Lattice constant a: theory against experiment

C15 YFe2: calculated: PBEsol 7.12 Å; HSEsol 7.418 Å; r²SCAN 7.36 Å; LDA 7.017 Å; HSE06 7.549 Å | measured: 7.355 Å (MgCu2 type); 7.363 Å (MgCu2 type (C15)); 7.37 Å (C15)
Li2AgSn (Fm-3m): calculated: r²SCAN 6.467 Å; PBEsol 6.429 Å; PBE 6.538 Å; LDA 6.307 Å | measured: 6.565 Å (diffraction)
SmPd3B (Pm-3m): calculated: PBEsol 4.299 Å | measured: 4.156 Å (diffraction)
Er3Ni6Al2 (Im-3m): calculated: PBE 8.849 Å | measured: 8.88 Å (Ce3Ni6Si2 type)
HoCu2In (Fm-3m): calculated: PBEsol 6.536 Å | measured: 6.576 Å (diffraction)
Ti4NiBi2 (I4/mcm): calculated: r²SCAN 10.63 Å; PBE 10.67 Å | measured: 10.554 Å (X-ray diffraction)
soluble anhydrite (CaSO4) (P6222): calculated: PBEsol 6.961 Å | measured: 6.969 Å (diffraction); 6.969 Å (diffraction)
PrFe2Ge2 (I4/mmm): calculated: PBEsol 4.032 Å | measured: 4.069 Å (diffraction)